1. HfSnPtSe6 in P3m1, #156, lattice parameters set to HfSnPtS6 values: r2SCAN average DOS within approximately ±0.2 eV of the Fermi level 0.075 states/eV per atom
2. NbAu in P4/mmm, #123: MACE-MPA-0 (machine-learned potential) Hill-averaged shear modulus GH 66.17 GPa, Young's modulus (Voigt–Reuss–Hill average) 178.9 GPa, elastic tensor component C11 284.5 GPa, elastic tensor component C12 146.1 GPa, elastic tensor component C13 170.1 GPa, elastic tensor component C33 273.1 GPa
3. body-centered cubic Ge in Im-3m, #229: r2SCAN mean atomic volume 19 A^3/atom [experiment: Ge (Fd-3m): volume 22.64 Å³/atom (298 K, diffraction)]
4. Na2MgGeS4 in I-42m, #121: HSE06 CBM effective mass 0.56 m_e
5. Sb2O3 in Pccn, #56: rev-vdW-DF2 theoretical bandgap 1.9 eV [experiment: optical gap 3.32 eV (taking the transition as direct, at an unstated temperature, by diffuse reflectance, on a powder)]
6. Cd5BeS5Te in P3m1, #156: PBEsol elastic tensor component C44 12.52 GPa, isotropic Poisson ratio (VRH) 0.427
7. SrMgAg4Sn2 in R-3m, #166: r2SCAN E_f -0.2 eV per atom
8. Hf5ScRh4 in P4/mmm, #123: r2SCAN E_f -0.7 eV per atom
9. Y5NiSe4 in I4/m, +0.8% biaxial strain in the (001) plane: HISS theoretical bandgap 0.0 eV
10. TiSHBr in R3m, #160: rVV10 elastic tensor component C13 11.22 GPa, elastic tensor component C33 51.96 GPa, elastic tensor component C44 8.23 GPa, median energy of optical transitions 3.639 eV, isotropic Poisson ratio (VRH) 0.280
11. ordered Hg0.5Zn0.5Se0.875Te0.125 in P3m1, #156: BLYP E_f -0.5 eV per atom
12. PbZn3SSe3 in Pmm2, #25, +1.5% strain along [010], no Poisson relaxation: r2SCAN (remark: doubtful) hole effective mass (harmonic mean over directions) 0.747 m_e